Calculated properties

HSE06 run on In₄N₂PAs [I4̄], biaxial ε∥ = -1.5%, (001) plane finished: calculated smallest direct gap = 0.492 eV, energy relative to the unstrained cell = 3.726 meV/atom, mean in-plane stress, positive in tension = -1.940 GPa
PBEsol run on MgCu₂SnTe₃Se [Cm] (remark: doubtful: the gap is so narrow that the bands may be crossed or inverted) finished: calculated smallest direct gap = 0.087 eV
DD-PBE0 run on Ca₂MgSbBi [Cmc2₁] finished: calculated smallest direct gap = 1.129 eV
optB86b-vdW run on Na₂YSbO₄ [P2/m] finished: calculated smallest direct gap = 1.867 eV
HSE06 run on ordered Mg₀.₂₅Cd₀.₇₅Te [Pmm2], strained +3.6% in shear between [001] and [010] finished: calculated smallest direct gap = 1.813 eV, energy relative to the unstrained cell = 2.809 meV/atom, shear stress = 0.714 GPa
HISS run on ordered Cs₀.₅K₀.₅Br [R3̄m], under 3 GPa pressure finished: calculated smallest direct gap = 6.362 eV
HSE06 run on AuCuAl2Se4 [I-4] finished: calculated smallest direct gap = 1.758 eV
HSE06 run on CsBrF₂ [Pnnm], biaxial ε∥ = +1%, (010) plane finished: calculated smallest direct gap = 5.275 eV
LDA run on monoclinic HfO2 [P21/c] finished: calculated smallest direct gap = 4.048 eV [experimental value: smallest direct gap = 5.61 eV (monoclinic, powder, 300 K, diffuse reflectance)]
PBEsol+D3(BJ) run on chalcopyrite CdSiAs₂ [I4̄2d], biaxial ε∥ = +2%, (100) plane finished: calculated smallest direct gap = 0.441 eV [experimental value: CdSiAs2 (chalcopyrite, I-42d): band gap = 1.52 eV (300 K, direct, undoped)]
HSE06 run on InSeF [P63mc] finished: calculated smallest direct gap = 0.970 eV
LDA run on Ca2VAsO7 [Cm], +0.5% uniaxial strain along [100] finished: calculated smallest direct gap = 3.622 eV
SCAN+rVV10 run on PbMg₄SeTe₄ [I4/mmm], under 6 GPa pressure finished: calculated smallest direct gap = 1.039 eV
HSE06 run on LuSbO₄ [C2/m] finished: calculated smallest direct gap = 4.734 eV
HSE06 run on LuHfSbO₆ [P312] finished: calculated smallest direct gap = 4.982 eV
r²SCAN run on C2CdN2S2 [P21/c] finished: calculated smallest direct gap = 3.451 eV
HSE06 run on MgZn₂SSe₂ [Cm] finished: calculated smallest direct gap = 2.954 eV
DD-RSH-CAM run on BeHgZn₂S₄ [R3m], uniaxial [11̄00] strain of +1.5%, laterally clamped finished: calculated smallest direct gap = 2.438 eV
mBJ run on Sr₆SiGeO₂ [Imm2], under 2 GPa pressure finished: calculated smallest direct gap = 0.524 eV
mTASK run on SiO2 [I41/amd], on the lattice of GeO2 finished: calculated smallest direct gap = 6.697 eV [experimental value: unstrained SiO2 (P42/mnm): optical gap = 8.75 eV (single crystal, 290 K, optical absorption threshold)]
HSE06 run on AlO [Immm], constrained to the GaO lattice finished: calculated smallest direct gap = 3.808 eV
TASK run on ScTl₂InCl₆ [R3], +3% uniaxial strain parallel to [11̄00] finished: calculated smallest direct gap = 3.429 eV
HISS run on Zn₃SSe₂ [Cmc2₁] finished: calculated smallest direct gap = 3.338 eV
HSE06 run on SnSi₅ [I4̄m2], -1.5% uniaxial strain parallel to [001] finished: calculated smallest direct gap = 0.821 eV